Simulation summary

Calculations on delafossite copper indium oxide (R-3m) (evaluated at temperature T = 300 K) with DFT-r2SCAN yield a lattice component of thermal conductivity (κl) of 30 W/m-K, a κ_lat without phonon-isotope scattering of 31 W/m-K, a κL at 100 nm grain size of 14 W/m-K, a lattice thermal diffusivity αL of 12 mm²/s, an isochoric heat capacity Cv of 2.44 MJ/(m³ K) and a Cv-weighted anharmonic phonon linewidth as % of frequency of 1.1.

With DFT-r2SCAN, we obtain for Mg3MoO6 (R-3) (evaluated at temperature T = 300 K) an a-axis lattice thermal conductivity of 3.4 W/m-K, a lattice thermal conductivity κl in the b direction of 3.4 W/m-K and a lattice thermal conductivity along [001] of 3.0 W/m-K.

Calculations on dolomite calcium magnesium carbonate (evaluated at temperature T = 300 K) with DFT-r2SCAN yield a lattice component of thermal conductivity (κl) of 7.2 W/m-K, a κ_lat without phonon-isotope scattering of 7.2 W/m-K, a κL at 100 nm grain size of 5.6 W/m-K, a lattice thermal diffusivity αL of 3.0 mm²/s, an isochoric heat capacity Cv of 2.40 MJ/(m³ K) and a Cv-weighted anharmonic phonon linewidth as % of frequency of 1.8. Experimentally, it has a thermal conductivity of 5.1 W/(m K) (polycrystal, 308 K, measured on a machined disk).

With r2SCAN+U, we obtain for CaFeF5 (P21/c) (evaluated at temperature T = 300 K) a lattice component of thermal conductivity (κl) of 1.8 W/m-K, a κ_lat without phonon-isotope scattering of 1.8 W/m-K, a κL at 100 nm grain size of 1.6 W/m-K, a lattice thermal diffusivity αL of 0.71 mm²/s, an isochoric heat capacity Cv of 2.48 MJ/(m³ K) and a Cv-weighted anharmonic phonon linewidth as % of frequency of 6.1.

With r2SCAN+rVV10, we obtain for silver aluminum diselenide (P-4m2) (evaluated at temperature T = 300 K) an a-axis lattice thermal conductivity of 1.7 W/m-K, a lattice thermal conductivity κl in the b direction of 1.7 W/m-K and a lattice thermal conductivity along [001] of 0.79 W/m-K.

Calculations on TlDyS2 (R-3m) (at 300 K) with r2SCAN+rVV10 yield an a-axis lattice thermal conductivity of 2.4 W/m-K, a lattice thermal conductivity κl in the b direction of 2.4 W/m-K and a lattice thermal conductivity along [001] of 1.4 W/m-K.

Calculations on NdSBr (P21/c) (at 300 K) with r2SCAN+rVV10 yield a lattice component of thermal conductivity (κl) of 2.0 W/m-K, a κ_lat without phonon-isotope scattering of 2.1 W/m-K, a κL at 100 nm grain size of 1.6 W/m-K, a lattice thermal diffusivity αL of 1.5 mm²/s, an isochoric heat capacity Cv of 1.40 MJ/(m³ K) and a Cv-weighted anharmonic phonon linewidth as % of frequency of 2.1.

With r2SCAN+rVV10, we obtain for SrZnSb (C2/m) (evaluated at temperature T = 600 K) an a-axis lattice thermal conductivity of 1.5 W/m-K, a lattice thermal conductivity κl in the b direction of 1.2 W/m-K and a lattice thermal conductivity along [001] of 0.84 W/m-K.